First-principles data

Formula; Symmetry; Case; Theory; Remark; Result; measured
In6N2P3Sb; Pm; +1% biaxial strain parallel to (010), zero out-of-plane strain; DFT-PBEsol; -; "density of states within about 0.4 eV of the Fermi level 0.120 states/eV per atom; energy relative to the unstrained cell 2.276 meV/atom; mean in-plane stress, positive in tension 1.689 GPa"; -
Sn3Pd2Ni6Sb; Pmm2; uniaxial strain ∥ [001]: -0.5%; optB88-vdW; -; density of states within about 0.4 eV of the Fermi level 0.656 states/eV per atom; -
CdGa2ZnBa; I-4m2; -; PET-MAD-S 1.6 (machine-learned potential); -; bulk modulus 48 GPa; -
Sc3Ru2Ga; P4/mmm; -; DFT-PBEsol; -; bulk modulus 125 GPa; -
MgZn2Si2O7; P-421m; -; DD-r2SCANH; -; calculated smallest direct gap 5.929 eV; -
InNiCoSb; Pmma; -1.5% (100) biaxial strain; DFT-PBEsol; -; "longest distance from Ni to its first shell of neighbours 2.597 Å; strain normal to the (100) plane 2.037 %"; -
alpha-arsenic; -; +2.4% (0001) biaxial strain; r2SCAN+rVV10; -; calculated band gap 0.00 eV; unstrained As (amorphous): band gap = 1.18 eV (300 K)
tetradymite-type Bi2Te2Se; -; uniaxial strain ∥ [11-20]: +4.5%; r2SCAN+D3(BJ); -; calculated band gap 0.28 eV; Bi2Te2Se (R-3m): band gap = 0.3 eV (n-type)
CrFe5Al2; I4/mmm; +2.4% uniaxial strain along [001]; PET-OMat-S (machine-learned potential); -; volume 11.5 Å³/atom; -
Sn4VTe10; P-3m1; ε = -3% along [11-20], all other strain components zero; rVV10; -; "mean distance to the nearest neighbour 2.983 Å; shortest distance from V to its first shell of neighbours 2.807 Å; longest distance from V to its first shell of neighbours 2.821 Å"; -
ordered In0.25Al0.75As0.5P0.5; Pm; -; LAK; -; formation energy -0.60 eV/atom; -
Ca5PdCd4; P4/mmm; -; PET-OMAD-S (machine-learned potential); -; "shear modulus (Hill average) 19.69 GPa; Young's modulus (Hill average) 50.73 GPa; elastic constant C11 58.39 GPa; elastic constant C12 30.86 GPa; elastic constant C13 31.99 GPa; elastic constant C33 53.05 GPa"; -
CuRhLu2Ge4; Amm2; uniaxial strain ∥ [010]: -1%; DFT (r2SCAN); -; "density of states within about 0.2 eV of the Fermi level 0.264 states/eV per atom; energy relative to the unstrained cell 0.623 meV/atom; uniaxial stress, positive in tension -0.789 GPa"; -
Ni2N (dinickel nitride); Pbcn; -; OFR2; doubtful: it includes the strain energy of another functional's geometry; formation energy 0.08 eV/atom; -
CrCsTe2; R3m; -0.5% (0001) biaxial strain; DFT-PBEsol; -; strain normal to the (0001) plane 0.318 %; -
Pt3Rb2S4; Fmmm; -1% (001) biaxial strain; DFT-PBEsol; -; "lattice constant a 6.318 Å; lattice constant b 10.74 Å; lattice constant c 12.97 Å; density 6.675 g/cm³; mean distance to the nearest neighbour 2.604 Å; shortest distance from Rb to its first shell of neighbours 3.533 Å"; Pt3Rb2S4 (Fmmm): a = 6.39, b = 10.84, c = 13.3 Å (diffraction, on the paper's own axes)
Co4NbTi; F-43m; -; DFT (r2SCAN); -; net magnetic moment 0.88 μB/atom; -
Pd2CoW2Si4; P3m1; -; DFT (LDA); -; density of states within about 0.2 eV of the Fermi level 0.592 states/eV per atom; -
ordered SrMgSi0.5Ge0.5; P21/m; -; DFT (r2SCAN); -; "density 3.455 g/cm³; mean distance to the nearest neighbour 2.977 Å"; -
wurtzite beryllium telluride; -; -; DFT-PBEsol; -; elastic Debye temperature 329.9 K; -
HfZrSn2Se2Te6; Pm; -; r2SCAN+rVV10; doubtful: it includes the strain energy of another functional's geometry; formation energy -0.63 eV/atom; -
Sn4STe3; R3m; -; MACE-MPA-0 (machine-learned potential); -; volume 32.3 Å³/atom; -
Cs2UO4; Cmmm; +3% uniaxial strain along [100], other dimensions held; DFT-PBEsol; -; calculated band gap 1.99 eV; -
SrBi2PbO6; R3; on the lattice of SrBi2TiO6; SCAN; doubtful; mean electron effective mass 3.38 m_e; -